Calculated properties

Formula; Space group; System; Method; Remark; Result; measured
Ga3V3N8; Pm; -; PET-OMat-S (machine-learned potential); -; bulk modulus 130 GPa; -
CoCu3; Pmmm; -; EAM (force field); -; "Hill shear modulus 55.34 GPa; Hill Young's modulus EH 145.5 GPa; Poisson's ratio νH in the Hill approximation 0.314; longitudinal sound velocity vl (polycrystalline) 4.794 km s⁻¹; transverse wave speed cT in a polycrystalline solid 2.495 km s⁻¹; θD from the mean sound velocity 366.6 K"; -
In2AlAs2Sb; P3m1, trigonal; -2.4% biaxial strain in the (0001) plane, other dimensions held; r2SCAN; -; lowest zone-centre optic mode frequency (negative when imaginary) 31.74 cm^-1; -
BiSbSeTe2; -; atomically thin sheet; PBE; doubtful; VBM depth below vacuum 5.61 eV; -
HfTiGe2; Pmma; -; PBEsol; -; V/N 17.0 Å³/atom; -
ordered SrZr0.5Ti0.5O3; I4/m, tetragonal; -; r2SCAN; -; V/N 12.9 Å³/atom; -
CuAgCl2; P-4m2, tetragonal; -; GW (G₀W₀@PBE); -; computed smallest valence-to-conduction band gap at the same k-point 1.232 eV; -
C40 WSi2; -; -; HSE06; -; computed smallest valence-to-conduction band gap at the same k-point 1.132 eV; -
TaV2MoSe6; R3, rhombohedral; -; PBEsol; -; "electronic density of states near the Fermi level (within about 0.2 eV) 0.635 states/eV per atom; electron spin polarization in an energy window around EF 58.05 %; largest single-site spin moment (m_max) 1.593 Bohr magnetons"; -
GaP; P-6m2; -; PET-MAD-S 1.6 (machine-learned potential); -; bulk modulus 88 GPa; GaP (F-43m): bulk modulus 88.7 GPa
ordered Sc0.5In0.5N; Imma, orthorhombic; -; r2SCAN; -; computed band gap 1.19 eV; -
ordered Si0.5Ge0.5; Pmna, orthorhombic; -1% biaxial strain in the (001) plane; GFN1-xTB (tight binding); -; "strain energy per atom 1.796 meV/atom; ⟨σ∥⟩ (tension positive) -1.265 GPa"; -
ordered Cd0.5Hg0.5Te; P4/mmm, tetragonal; -; PW91; -; V/N 28.8 Å³/atom; -
HfGeSi; Fdd2, orthorhombic; at 1.5 GPa; r2SCAN; -; computed band gap 0.00 eV; -
CdI2-type MgI2; P-3m1; -; GW (G₀W₀@PBE); -; computed band gap 5.20 eV; -
Fe12As3P4; P-6, hexagonal; -; PBE; -; computed gap between occupied and unoccupied bands at the sampled k-points (may overestimate the band gap, reported as 0 below 0.1 eV) 0.00 eV; -
wurtzite CdS; P63mc, hexagonal; -; PBE; -; computed band gap 1.07 eV; band gap 2.5 eV (298 K)
Ga2AlSbAs2; P3m1, trigonal; -2% uniaxial strain along [11-20]; PBEsol; -; V/N 24.8 Å³/atom; -
Fe7Co5Ni2; P2/m, monoclinic; -; EAM (force field); -; "Hill shear modulus 60.33 GPa; Hill Young's modulus EH 161.8 GPa"; -
Cu6STe5; Pmm2; +1.5% biaxial strain in the (001) plane, other dimensions held; r2SCAN; -; electronic density of states near the Fermi level (within about 0.4 eV) 0.493 states/eV per atom; -
YIn2N3; Immm, orthorhombic; -; PBEsol; -; "transverse wave speed cT in a polycrystalline solid 3.561 km s⁻¹; θD from the mean sound velocity 499.3 K"; -
Sn; Pm-3m, cubic; started as R-3m; PBE; -; V/N 29.5 Å³/atom; Sn (I41/amd): volume 27.05 Å³/atom (diffraction)
ordered AlSe0.5S0.5; -; atomically thin sheet, +1.5% biaxial strain in its plane; PBE; -; computed band gap 2.01 eV; -
Al2TaNbN4O2; P1; -; PBE; -; V/N 16.6 Å³/atom; -
Ba3Ti2O7; Fmm2, orthorhombic; -; PBEsol; -; E_f -3.19 eV per atom; -
Ca3Al; Fm-3m; -; PET-MAD-S 1.6 (machine-learned potential); -; V/N 31.1 Å³/atom; -
TaMoS2Se2; P3m1, trigonal; -4.5% biaxial strain in the (0001) plane; PBE+D3(BJ); -; "cell parameter a 3.142 Å; cell length c 12.52 Å; calculated density 7.742 g/cm3; mean nearest-neighbour distance 2.448 Å; shortest Se–neighbor distance in the first coordination shell 2.514 Å; first-shell Se bond distance (max.) 2.561 Å"; -
TlSbPBr; R3m, rhombohedral; +0.8% biaxial strain in the (0001) plane; PBE; -; electronic density of states near the Fermi level (within about 0.2 eV) 0.113 states/eV per atom; -
Ru; -; -2.4% biaxial strain in the (10-10) plane; PBE; -; "cell length c 4.187 Å; calculated density 12.60 g/cm3; mean nearest-neighbour distance 2.611 Å; shortest Ru–neighbor distance in the first coordination shell 2.611 Å; first-shell Ru bond distance (max.) 2.739 Å; out-of-plane strain ε⊥ for the (10-10) orientation 1.631 %"; "unstrained Ru (P63/mmc): density 12.36 g/cm³ (298 K, X-ray); unstrained Ru (hcp, P63/mmc): a = 2.704, c = 4.282 Å (298 K)"
wurtzite ZnO; P63mc; -; PET-OMAD-S (machine-learned potential); -; V/N 11.8 Å³/atom; volume 11.80 Å³/atom (diffraction)
cubic LaAlO3; -; -; PBE; -; computed band gap 3.57 eV; LaAlO3 (amorphous): band gap 5.6 eV
GaSb; -; +1% biaxial strain in the (001) plane; PBE; -; "strain energy per atom 1.323 meV/atom; ⟨σ∥⟩ (tension positive) 0.708 GPa"; -